Task: estimate the HSE06 result for Na3Ag3Sb2 (space group R-3m) (+1% uniaxial strain along [0001]).
Answer: calculated band-gap energy 0.79 eV

Task: estimate the r2SCAN result for Mo$_{2}$Se$_{2}$Te$_{4}$W (space group No. 187).
Answer: calculated band-gap energy 0.62 eV

Q: What does DD-PBE0 give for ordered Zr$_{0.5}$Ti$_{0.5}$O$_{2}$ (space group No. 5) ((001)-plane biaxial strain: -3%)?
A: The calculated band-gap energy is 4.23 eV.
In the lab, unstrained Zr0.5Ti0.5O2 (alloy, Pbcn) shows a band gap of 3.65 eV (diffuse reflectance at room temperature).

Q: What does r2SCAN+D3(BJ)-ATM give for high-temperature tetragonal niobium oxyphosphate?
A: The calculated band-gap energy is 3.74 eV.

Task: estimate the r2SCAN result for AlNiPdTi (space group No. 216).
Answer: calculated band-gap energy 0.00 eV

Q: What does GW (G₀W₀@r2SCAN) give for Ga3Al2P5 (space group Imm2)?
A: The calculated band-gap energy is 2.29 eV.

Task: estimate the HSE06+D3(BJ) result for MgTe (space group C2/m).
Answer: calculated band-gap energy 2.48 eV
In the lab, MgTe (phase not stated) shows a band gap of 3.5 eV (approximate).

Task: estimate the HSE03 result for PdPtS$_{2}$ (space group No. 98).
Answer: calculated band-gap energy 0.97 eV

Q: What does PBEsol+D3(BJ) give for GaSSbZn (space group No. 8)?
A: The calculated band-gap energy is 0.00 eV.

Q: What does HSE06 give for Ta2ZrV2N5 (space group P3m1) (on the lattice of Ta2NbV2N5)?
A: The calculated band-gap energy is 0.00 eV.

Task: estimate the PBEsol result for K$_{2}$Li$_{2}$Se$_{4}$Zr (space group No. 12).
Answer: calculated band-gap energy 0.80 eV

Task: estimate the HSE06 result for Al$_{4}$MoTi$_{3}$ (space group No. 12).
Answer: calculated band-gap energy 0.00 eV

Q: What does LDA give for Hg$_{3}$Se$_{4}$Te$_{2}$Zn$_{3}$ (space group No. 8) (at 0.5 gigapascals)?
A: The calculated band-gap energy is 0.00 eV.

Q: What does r2SCAN give for NbNi$_{2}$ (space group No. 71) (keeping the NbPt$_{2}$ lattice)?
A: The calculated band-gap energy is 0.00 eV.

Q: What does QSGW give for Mg2HfO4 (space group C2/m)?
A: The calculated band-gap energy is 7.22 eV.

Task: estimate the vdW-DF2 result for AsBaISr (space group No. 160) ((11-20)-plane biaxial strain: -0.8%).
Answer: calculated band-gap energy 1.38 eV

Task: estimate the evGW0@r2SCAN result for Mn$_{3}$V$_{2}$O$_{8}$ (manganese orthovanadate) (space group No. 2) (keeping the Zn$_{3}$V$_{2}$O$_{8}$ lattice).
Answer: calculated band-gap energy 2.06 eV

Task: estimate the r2SCAN result for AgCuIn$_{2}$S$_{2}$Se$_{2}$ (space group No. 1).
Answer: calculated band-gap energy 0.31 eV

Q: What does HSE06 give for ordered AlP$_{0.5}$As$_{0.5}$ (space group No. 160) ((0001)-plane biaxial strain: +0.75%)?
A: The calculated band-gap energy is 2.12 eV.

Task: estimate the PBEsol result for chalcopyrite zinc germanium arsenide (space group No. 122) (+3.6% biaxial strain parallel to (001), zero out-of-plane strain).
Answer: calculated band-gap energy 0.00 eV
Experimentally, unstrained ZnGeAs2 (chalcopyrite, I-42d) has a band gap of 1.16 eV.

Task: estimate the MS2 result for Al2ZrO5 (space group Cmcm) (-1% biaxial strain in the (001) plane).
Answer: calculated band-gap energy 5.21 eV

Q: What does r2SCAN+D3(BJ) give for As$_{2}$O$_{2}$Sr$_{2}$Te$_{3}$ (space group No. 12)?
A: The calculated band-gap energy is 0.57 eV.

Task: estimate the HSE06 result for SrS$_{2}$ (strontium disulfide) (space group No. 140) (at 3 gigapascals).
Answer: calculated band-gap energy 2.35 eV
Experimentally, SrS2 (C2/c) has a band gap of 2.47 eV (nanostructure, diffuse reflectance).

Q: What does LC-ωPBE give for AgAl$_{3}$Li$_{2}$Te$_{6}$ (space group No. 157)?
A: The calculated band-gap energy is 5.43 eV.